monoclinic BeCd2HgS4 (space group Pm) by PET-OMAD-S (machine-learned potential) → modulus of rigidity (Hill average) 22.08 GPa, E_Hill 59.46 GPa
monoclinic HfSn2SiO8 (space group P2/m) by SevenNet-l3i5 (machine-learned potential) → modulus of rigidity (Hill average) 100.5 GPa, E_Hill 259.5 GPa
YGaAlN3 (space group P3m1) by PET-OMat-S (machine-learned potential) (remark: doubtful: the cell is unstable against strain in DFT) → modulus of rigidity (Hill average) 40.88 GPa, E_Hill 111.5 GPa, elastic stiffness coefficient c11 230.4 GPa, elastic stiffness coefficient c12 85.17 GPa, elastic stiffness coefficient c13 72.16 GPa, elastic stiffness coefficient c33 312.3 GPa
cubic Ba2PbHfO6 (space group Fm-3m) by MACE-MPA-0 (machine-learned potential) → modulus of rigidity (Hill average) 72.73 GPa, E_Hill 185.2 GPa, elastic stiffness coefficient c11 242.0 GPa, elastic stiffness coefficient c12 83.53 GPa, elastic stiffness coefficient c44 68.69 GPa, νH 0.274
hexagonal WMo2N3 (space group P6_3/mmc) by SevenNet-0 (machine-learned potential) → modulus of rigidity (Hill average) 130.5 GPa, E_Hill 350.1 GPa, energy relative to the ordered P-6m2 structure -1.961 meV per atom, νH 0.341, polycrystalline longitudinal sound velocity 6.931 km/s, polycrystalline transverse sound velocity 3.401 km/s
rutile MgF2, on the lattice of FeF2 by MACE-MPA-0 (machine-learned potential) → modulus of rigidity (Hill average) 36.54 GPa, E_Hill 88.23 GPa, elastic stiffness coefficient c11 83.73 GPa, elastic stiffness coefficient c12 36.39 GPa, elastic stiffness coefficient c13 26.70 GPa, elastic stiffness coefficient c33 105.5 GPa; vs experiment: unstrained MgF2 (P42/mnm): shear modulus = 53.9 GPa, Young's modulus = 140 GPa (single crystal), C12 = 90.03 GPa (single crystal, 300 K), C33 = 205.3 GPa (298 K, ultrasonic pulse superposition); unstrained MgF2 (tetragonal, P42/mnm): C11 = 137 GPa (single crystal, 298 K), C13 = 61.5 GPa (single crystal, 298 K)
SnSi5 (space group P3m1) by PET-MAD-S 1.6 (machine-learned potential) → modulus of rigidity (Hill average) 44.39 GPa, E_Hill 111.4 GPa, elastic stiffness coefficient c11 138.5 GPa, elastic stiffness coefficient c12 46.07 GPa, elastic stiffness coefficient c13 38.24 GPa, elastic stiffness coefficient c33 160.4 GPa
tetragonal LiVO2 (space group P4/mmm) by CHGNet 0.3.0 (machine-learned potential) (remark: not the ground state) → modulus of rigidity (Hill average) 38.50 GPa, E_Hill 105.9 GPa, elastic stiffness coefficient c11 162.2 GPa, elastic stiffness coefficient c12 97.54 GPa, elastic stiffness coefficient c13 123.2 GPa, elastic stiffness coefficient c33 373.5 GPa